[PBE0] C4Cl4S3 [P-1], +1.5% biaxial strain in the (001) plane: calculated smallest valence-to-conduction band gap at the same k-point = 4.053 eV
[AM05] okayamalite (B2Ca2O7Si): calculated smallest valence-to-conduction band gap at the same k-point = 6.067 eV
[DFT-HSE06] BaBr6LaNa [P3]: calculated smallest valence-to-conduction band gap at the same k-point = 5.194 eV
[r²SCAN+rVV10] C2H6Cl5TaTe [Cmc21], at 2 GPa: calculated smallest valence-to-conduction band gap at the same k-point = 1.916 eV
[RS-DDH] Ba2CdO6W [Fm-3m], at the lattice parameters of Ba2ZnWO6: calculated smallest valence-to-conduction band gap at the same k-point = 5.089 eV
[DFT-PBEsol] BeTe4Zn3 [I-42m]: calculated smallest valence-to-conduction band gap at the same k-point = 1.767 eV
[vdW-DF-cx] AgBC4N4 (silver tetracyanoborate) [P-43m], at 3 GPa: calculated smallest valence-to-conduction band gap at the same k-point = 4.176 eV
[DFT-HSE06] LiLuS2 [R-3m], -1.5% equibiaxial strain in (0001): calculated smallest valence-to-conduction band gap at the same k-point = 4.181 eV, direction-averaged hole mass mh (harmonic mean) = 0.591 m₀, E_strained − E_unstrained = 4.172 meV/atom, average of the two in-plane principal stresses (tension taken as positive) = -2.341 GPa
[GW (G₀W₀@r²SCAN)] C10H6Cl2N2S2 [P-1], at 4 GPa: calculated smallest valence-to-conduction band gap at the same k-point = 3.861 eV
[DFT-HSE06] Li2S6Sc2Si [Cc]: calculated smallest valence-to-conduction band gap at the same k-point = 3.771 eV, G_Hill = 14.32 GPa, modulus of elasticity (Hill average) = 36.18 GPa, Poisson's ratio from the Hill-averaged bulk and shear moduli = 0.264, aggregate compressional wave velocity VP = 4.465 km/s, S-wave velocity of the polycrystalline material = 2.530 km/s
[GW (G₀W₀@r²SCAN)] AuCl3 (gold(III) chloride) [P21/c], applied [001]–[010] shear of +3%: calculated smallest valence-to-conduction band gap at the same k-point = 3.244 eV, median optical transition energy = 7.777 eV
[r²SCAN50] Ag2S2Sr [P-3m1]: calculated smallest valence-to-conduction band gap at the same k-point = 4.432 eV
[DFT-HSE06] AlHfMgO6Sc [R3], at the lattice parameters of MgAlGaHfO6: calculated smallest valence-to-conduction band gap at the same k-point = 6.567 eV
[SG4] KMgPO4 (potassium magnesium phosphate) [P21/c]: calculated smallest valence-to-conduction band gap at the same k-point = 4.854 eV
[DFT-HSE06] Mg3CdHgSeTe4 [Cm]: calculated smallest valence-to-conduction band gap at the same k-point = 1.930 eV
[DFT-r2SCAN] ZnO (zinc oxide) [P3m1], +2.4% equibiaxial strain in (0001): calculated smallest valence-to-conduction band gap at the same k-point = 1.176 eV [observed: unstrained ZnO (hexagonal, P63mc): band gap = 3.3 eV]
[DFT-HSE06] LaAlSiO5 [C2/c]: calculated smallest valence-to-conduction band gap at the same k-point = 6.867 eV, median optical transition energy = 13.43 eV
[rVV10] C20H8Se2 [P21/c]: calculated smallest valence-to-conduction band gap at the same k-point = 1.732 eV
[DFT-HSE06] Sc2Ge2O7 (scandium pyrogermanate) [C2/m], at 9 GPa: calculated smallest valence-to-conduction band gap at the same k-point = 6.681 eV
[PBE0] Bi2Se2Te [R3m], +3% biaxial strain in the (0001) plane: calculated smallest valence-to-conduction band gap at the same k-point = 1.054 eV [observed: unstrained Bi2Se2Te (alloy, R-3m): band gap = 0.25 eV (ARPES at 10-80 K)]
[PBEsol0] C8H10N14O4 [P-1], -1% equibiaxial strain in (001): calculated smallest valence-to-conduction band gap at the same k-point = 4.056 eV
[DD-PBE0] monoclinic AlNbO4 [C2/m], +0.75% uniaxial strain along [010]: calculated smallest valence-to-conduction band gap at the same k-point = 6.286 eV
[PBE0] In8As7Sb [R3], -3% uniaxial strain along [11-20]: calculated smallest valence-to-conduction band gap at the same k-point = 0.646 eV
[DFT-HSE06] Cd2Pb3Te5 [R-3m]: calculated smallest valence-to-conduction band gap at the same k-point = 1.099 eV
[GW (G₀W₀@HSE06)] Mg3BN3 [P4/mmm], +0.5% uniaxial strain along [001]: calculated smallest valence-to-conduction band gap at the same k-point = 2.329 eV
[HSE06@PBE] BaHfNaNbO6 [F-43m]: calculated smallest valence-to-conduction band gap at the same k-point = 4.357 eV
[DD-RSH-CAM] I2KTl [R-3m], at 6 GPa: calculated smallest valence-to-conduction band gap at the same k-point = 4.044 eV
[DFT-HSE06] K2LiNaO4Pb [Cm]: calculated smallest valence-to-conduction band gap at the same k-point = 2.702 eV
[HSEsol] C8H10 [Pbca], (100) in-plane biaxial strain of -4.5%, no out-of-plane cell relaxation: calculated smallest valence-to-conduction band gap at the same k-point = 6.911 eV
[DFT-HSE06] AlHfInMgO6 [R3]: calculated smallest valence-to-conduction band gap at the same k-point = 5.449 eV
[HSE06+D3(BJ)] C14H4Se12 [P-1], at the lattice parameters of C14H4S12: calculated smallest valence-to-conduction band gap at the same k-point = 1.399 eV, direction-averaged hole mass mh (harmonic mean) = 1.091 m₀
[r²SCAN+D3(BJ)] C3H7PO2 [P-1], at 2 GPa: calculated smallest valence-to-conduction band gap at the same k-point = 4.340 eV